Formula  Symmetry  System  experimental value  Method  Remark  Result
YTaSb  P4/nmm  -  -  HSE06  -  density of states within about 0.2 eV of the Fermi level 0.344 states/eV per atom
tetragonal WPtNi2  I-4m2  -  -  LDA  -  density of states within about 0.2 eV of the Fermi level 0.673 states/eV per atom; mean Fermi velocity 3.103 10⁵ m/s
rhombohedral SnGe4  R3m  -  -  AM05  -  density of states within about 0.2 eV of the Fermi level 0.040 states/eV per atom
tetragonal BaZn4Ge2Si  P4/mmm  -  -  SG4  -  density of states within about 0.2 eV of the Fermi level 0.241 states/eV per atom
orthorhombic GaH3  Immm  -  -  LDA  -  density of states within about 0.2 eV of the Fermi level 0.183 states/eV per atom; mean Fermi velocity 4.606 10⁵ m/s
hexagonal Mn3Sn  -  -  ordered moment = 3 μB (hexagonal, AB-stacked breathing kagome, for Mn, neutron diffraction)  HSEsol  -  density of states within about 0.2 eV of the Fermi level 0.487 states/eV per atom; spin polarisation near the Fermi level -58.79 %; largest spin moment on one atom 4.247 μB
rhombohedral Zr2GaC  R3m  -  -  r2SCAN+SOC  -  density of states within about 0.2 eV of the Fermi level 0.306 states/eV per atom; mean Fermi velocity 5.383 10⁵ m/s
tetragonal NiCu2  I4/mmm  -  -  HSE06  -  density of states within about 0.2 eV of the Fermi level 0.361 states/eV per atom; mean Fermi velocity 8.320 10⁵ m/s
La2Y2Pt2O  I4/mmm  -  -  LDA  doubtful: the average over energy may be far from the value at the Fermi level itself, and can even change the other way  density of states within about 0.2 eV of the Fermi level 0.736 states/eV per atom
orthorhombic Ti2LiAl3  Cmmm  -  -  MS-B86bl  -  density of states within about 0.2 eV of the Fermi level 0.457 states/eV per atom
tetragonal BaRh2P2  I4/mmm  -  -  r²SCAN  -  density of states within about 0.2 eV of the Fermi level 0.666 states/eV per atom
hexagonal NbHfS4  P-6m2  -  -  r2SCAN+rVV10  -  density of states within about 0.2 eV of the Fermi level 0.535 states/eV per atom
trigonal ZrPtSe3Te  P3m1  -  -  HSE06+D3(BJ)  -  density of states within about 0.2 eV of the Fermi level 0.136 states/eV per atom; shear modulus (Hill average) 34.40 GPa; Young's modulus (Hill average) 83.66 GPa; elastic constant C11 140.4 GPa; elastic constant C12 38.30 GPa; elastic constant C13 21.62 GPa
hexagonal HfCuIn  P63mc  -  -  HSE06  -  density of states within about 0.2 eV of the Fermi level 0.182 states/eV per atom; shear modulus (Hill average) 67.99 GPa; Young's modulus (Hill average) 169.1 GPa; elastic constant C11 203.2 GPa; elastic constant C12 78.64 GPa; elastic constant C13 67.74 GPa
tetragonal TiNbRuAl5  P4/mmm  -  -  r2SCAN+rVV10  -  density of states within about 0.2 eV of the Fermi level 0.642 states/eV per atom
tetragonal SnTi2CGe2  I-4m2  on the lattice of SnSi2CGe2  -  LDA  -  density of states within about 0.2 eV of the Fermi level 0.462 states/eV per atom
rhombohedral TaMo2N3  R32  -  -  PBEsol  -  density of states within about 0.2 eV of the Fermi level 0.501 states/eV per atom; shear modulus (Hill average) 201.2 GPa; Young's modulus (Hill average) 511.1 GPa; elastic constant C11 639.0 GPa; elastic constant C12 193.9 GPa; elastic constant C13 227.1 GPa
rhombohedral CdZr2N  R-3m  -  -  r²SCAN  -  density of states within about 0.2 eV of the Fermi level 0.444 states/eV per atom; mean Fermi velocity 4.460 10⁵ m/s; Drude plasma energy (mean over directions) 3.986 eV; Drude plasma energy (in the basal plane) 4.236 eV; Drude plasma energy (along c) 3.434 eV; resistivity times mean free path, ρλ (mean over directions) 16.10 10⁻¹⁶ Ω m²
tetragonal LaSc2Cu  P4mm  on the lattice of LaY2Cu  -  WC  -  density of states within about 0.2 eV of the Fermi level 1.784 states/eV per atom; mean Fermi velocity 1.723 10⁵ m/s
trigonal SrIn2H2  P-3m1  -  -  WC  -  density of states within about 0.2 eV of the Fermi level 0.055 states/eV per atom
cubic Mg6Bi2N  Fm-3m  -  -  r2SCAN+SOC  -  density of states within about 0.2 eV of the Fermi level 0.347 states/eV per atom
rock-salt GaTe  Fm-3m  +6.75% shear strain between [001] and [110]  -  rSCAN  -  density of states within about 0.2 eV of the Fermi level 0.408 states/eV per atom; mean Fermi velocity 10.81 10⁵ m/s; shear stress 1.871 GPa
tetragonal Ni2Cu2Al  I4/mmm  +2% biaxial strain in the (001) plane, other dimensions held  -  OFR2  -  density of states within about 0.2 eV of the Fermi level 0.460 states/eV per atom
cubic Rb2NaCaF6  Fm-3m  at 9 GPa  -  LDA  doubtful: a missing or small moment may come from starting with too little spin, or none  density of states within about 0.2 eV of the Fermi level 1.746 states/eV per atom